compound & space group & case & method & remark & result & measured \\
\hline
Cu₂RbKF₆ & Fm3̄m, no. 225 & - & PET-OMat-S (machine-learned potential) & - & G_Hill 31.69 GPa; E_Hill 82.74 GPa; elastic constant C11 108.5 GPa; elastic constant C12 52.11 GPa; elastic constant C44 34.23 GPa; ν (Hill average) 0.306 & - \\
MnMgO₂ & Cm, no. 8 & - & PET-OMat-S (machine-learned potential) & - & G_Hill 36.67 GPa; E_Hill 98.78 GPa; maximum zone-centre phonon frequency ω_max of the modelled cell 506.6 cm⁻¹; ν (Hill average) 0.347; polycrystalline P-wave velocity 6.697 km/s; isotropic aggregate V_S 3.243 km/s & - \\
Bi₃AlIn₂ & P3m1, no. 156 & - & MACE-MPA-0 (machine-learned potential) & - & G_Hill 11.18 GPa; E_Hill 30.18 GPa; elastic constant C11 51.27 GPa; elastic constant C12 26.39 GPa; elastic constant C13 23.61 GPa; elastic constant C33 51.77 GPa & - \\
CdI2-type magnesium bromide & - & - & PBE+D3(BJ) & - & G_Hill 11.36 GPa; E_Hill 28.60 GPa; elastic constant C11 61.01 GPa; elastic constant C12 16.54 GPa; elastic constant C13 6.55 GPa & - \\
diamond (carbon) & - & - & DFT-PBEsol & - & G_Hill 513.2 GPa; E_Hill 1105 GPa; elastic constant C11 1021 GPa; elastic constant C12 142.5 GPa; elastic constant C44 569.6 GPa & shear modulus 536 GPa (diamond, isotropic-solid value), Young's modulus 1200 GPa (diamond, approximate value), C11 1076.4 GPa (cubic, 298 K), C12 124 GPa (cubic, single crystal), C44 575.8 GPa (diamond, single crystal, 298 K) \\
MnFe2PdNi8 & Pmmm & - & MACE-MPA-0 (machine-learned potential) & - & G_Hill 96.69 GPa; E_Hill 248.6 GPa; ν (Hill average) 0.286; polycrystalline P-wave velocity 6.053 km/s; isotropic aggregate V_S 3.315 km/s; Θ_D (elastic) 485.0 K & - \\
NiPdFe₆ & P4/mmm, no. 123 & - & PET-OMat-S (machine-learned potential) & doubtful: it relaxed to a cell whose proportions differ from the given one's by over 8% & G_Hill 41.57 GPa; E_Hill 113.8 GPa; elastic constant C11 203.4 GPa; elastic constant C12 82.28 GPa; elastic constant C13 147.3 GPa; elastic constant C33 170.0 GPa & - \\
In₂Zn₃Te₆ & P3m1, no. 156 & - & SevenNet-l3i5+D3(BJ) (machine-learned potential) & - & G_Hill 10.45 GPa; E_Hill 28.76 GPa; elastic constant C11 58.89 GPa; elastic constant C12 32.47 GPa; elastic constant C13 24.02 GPa; elastic constant C33 69.94 GPa & - \\
Cd₃S₂Te & P3m1, no. 156 & - & PET-OMat-S (machine-learned potential) & - & G_Hill 14.07 GPa; E_Hill 38.21 GPa; elastic constant C11 67.58 GPa; elastic constant C12 33.29 GPa; elastic constant C13 30.98 GPa; elastic constant C33 77.99 GPa & - \\
hexagonal zinc telluride & P6₃mc, no. 186 & - & PBEsol+D3 & - & G_Hill 23.73 GPa; E_Hill 62.20 GPa; elastic constant C11 88.57 GPa; elastic constant C12 42.10 GPa; elastic constant C13 31.20 GPa & ZnTe (F-43m): shear modulus 23.5 GPa, Young's modulus 61.1 GPa \\
Mg3ZnO4 & Pm-3m & - & DFT (LDA) & - & G_Hill 126.0 GPa; E_Hill 305.4 GPa; elastic constant C11 329.6 GPa; elastic constant C12 99.54 GPa; elastic constant C44 134.0 GPa & - \\
Li3BiO4 & Pmn21 & - & PET-OMAD-S (machine-learned potential) & - & G_Hill 27.88 GPa; E_Hill 72.13 GPa; ν (Hill average) 0.293; polycrystalline P-wave velocity 4.319 km/s; isotropic aggregate V_S 2.335 km/s; Θ_D (elastic) 339.6 K & - \\
tetragonal sodium tantalum oxide & - & - & DFT-PBEsol & - & G_Hill 115.2 GPa; E_Hill 273.1 GPa; elastic constant C11 232.8 GPa; elastic constant C12 73.03 GPa; elastic constant C13 64.59 GPa; elastic constant C33 492.9 GPa & - \\
AlSrSiH & P3m1, no. 156 & in the SrAlGeH lattice & PET-OMAD-S (machine-learned potential) & - & G_Hill 38.59 GPa; E_Hill 91.47 GPa; elastic constant C11 129.5 GPa; elastic constant C12 37.13 GPa; elastic constant C13 21.74 GPa; elastic constant C33 56.27 GPa & - \\
InScN₂ & P4/mmm, no. 123 & - & DFT-PBEsol & - & G_Hill 120.9 GPa; E_Hill 300.3 GPa; elastic constant C11 381.4 GPa; elastic constant C12 82.39 GPa; elastic constant C13 126.8 GPa & - \\
rhombohedral Bi2Se3 & R-3m & - & PET-OMAD-S+D3(BJ) (machine-learned potential) & - & G_Hill 23.43 GPa; E_Hill 60.52 GPa; elastic constant C11 81.13 GPa; elastic constant C12 27.22 GPa; elastic constant C13 38.30 GPa; elastic constant C33 65.76 GPa & Bi2Se3 (R-3m): Young's modulus 110.2 GPa (Se-deficient, Bi-rich, c-axis-oriented film on InP(111), nanoindentation) \\
VMnSr₂O₆ & P4/mmm, no. 123 & - & PET-OMat-S (machine-learned potential) & - & G_Hill 79.86 GPa; E_Hill 197.9 GPa; elastic constant C11 262.4 GPa; elastic constant C12 89.31 GPa; elastic constant C13 86.10 GPa; elastic constant C33 141.6 GPa & - \\
magnesium metasilicate & C2/m, no. 12 & - & MACE-MPA-0 (machine-learned potential) & - & G_Hill 80.43 GPa; E_Hill 198.3 GPa; ν (Hill average) 0.233; polycrystalline P-wave velocity 8.495 km/s; isotropic aggregate V_S 5.014 km/s; Θ_D (elastic) 757.2 K & MgSiO3 (Pbca): Poisson's ratio 0.215 (295 K, Voigt-Reuss-Hill average of measured elastic constants); MgSiO3 (bridgmanite, Pnma): longitudinal speed of sound 10.94 km/s; MgSiO3 (enstatite, Pbca): Debye temperature 719 K; MgSiO3 (perovskite, Pnma): shear modulus 184 GPa (isotropic aggregate value), transverse speed of sound 6.69 km/s (298 K, isotropic average); MgSiO3 (phase not stated): Young's modulus 90 GPa (ceramic) \\
ZrGe₂SiS₈ & C2/m, no. 12 & - & SevenNet-0 (machine-learned potential) & doubtful: it relaxed to a cell whose proportions differ from the given one's by over 8% & G_Hill 22.48 GPa; E_Hill 59.30 GPa & - \\
ScAlNb2O8 & Cm & - & MACE-MPA-0 (machine-learned potential) & - & G_Hill 58.84 GPa; E_Hill 156.2 GPa; ν (Hill average) 0.328; polycrystalline P-wave velocity 7.564 km/s; isotropic aggregate V_S 3.828 km/s; Θ_D (elastic) 539.3 K & - \\
PbSi2N4 & I-42d & - & DFT-PBE & - & G_Hill 80.64 GPa; E_Hill 208.8 GPa; elastic constant C11 278.8 GPa; elastic constant C12 124.2 GPa; elastic constant C13 142.6 GPa & - \\
fcc La & Fm-3m & - & MACE-MPA-0 (machine-learned potential) & - & G_Hill 16.61 GPa; E_Hill 40.20 GPa; elastic constant C11 36.64 GPa; elastic constant C12 16.38 GPa; elastic constant C44 23.14 GPa; ν (Hill average) 0.210 & C11 34.5 GPa (fcc, single crystal, 298 K, metastable fcc phase), C12 20.4 GPa (fcc, single crystal, 298 K, metastable fcc phase), C44 18 GPa (fcc, single crystal, 298 K, metastable fcc phase), Poisson's ratio 0.28 (fcc, polycrystal, derived from measured elastic moduli); La (P63/mmc): Young's modulus 37.7 GPa; La (dhcp, P63/mmc): shear modulus 14.3 GPa (300 K) \\
Al₈Co₃Ir₅ & Pmmm, no. 47 & - & SevenNet-l3i5 (machine-learned potential) & - & G_Hill 78.90 GPa; E_Hill 210.9 GPa; ν (Hill average) 0.336; polycrystalline P-wave velocity 5.416 km/s; isotropic aggregate V_S 2.689 km/s; Θ_D (elastic) 383.3 K & - \\
InAgCs₂Br₃Cl₃ & Cmmm, no. 65 & - & DFT-PBEsol & doubtful & G_Hill 10.96 GPa; E_Hill 28.69 GPa; ν (Hill average) 0.309; polycrystalline P-wave velocity 2.974 km/s; isotropic aggregate V_S 1.564 km/s; Θ_D (elastic) 165.8 K & - \\